Simulation summary

crystal	space group	system	functional	average volume per atom [Å^3/atom]	experiment
TaNbC	P3m1	+1.5% biaxial strain in the (11-20) plane	SevenNet-l3i5 (machine-learned potential)	14.4	-
kappa-Al2O3	-	-	r2SCAN	9.0	volume = 9.03 Å³/atom (diffraction)
GeAs2S2Te2	Imm2	-	r2SCAN	25.3	-
WTa3C4	R-3m	at p = 20 GPa	PBEsol	10.2	-
C	Fd-3m	-	LCBOP (force field)	5.7	volume = 5.67 Å³/atom (313 K, diffraction)
Al3Ga3N4As2	Pmm2	uniaxial [010] strain of -1%	PBEsol	14.1	-
α-WP2	-	(001)-plane biaxial strain: -1.5%	PET-OMat-S (machine-learned potential)	14.6	unstrained WP2 (C2/m): volume = 14.60 Å³/atom (diffraction)
Zn2SSe	R3m	-	PBE	22.3	-
Zr3HfO8	I-42m	(001)-plane biaxial strain: -2.4%	PBE	11.1	-
PbLi2GeS4	I-4	(001)-plane biaxial strain: -1%	SevenNet-0 (machine-learned potential)	24.3	-
Sn4S2SeTe	Pm	-	r2SCAN+rVV10	27.5	-
ThNi2Ge2	I4/mmm	-0.75% biaxial strain in the (001) plane	AM05	16.3	-
rock-salt ZrC	Fm-3m	-	r2SCAN	13.1	volume = 12.98 Å³/atom (298 K, diffraction)
rock-salt LiCl	Fm-3m	(110)-plane biaxial strain: +3%	PBE+D4	17.4	unstrained LiCl (Fm-3m): volume = 17.00 Å³/atom (diffraction)
CdO	Fm-3m	-	r2SCAN+D3(BJ)	13.0	volume = 12.94 Å³/atom (diffraction)
Ga3Al5N8	P3m1	P3m1 order with 38% unlike pairs	PBEsol	10.8	-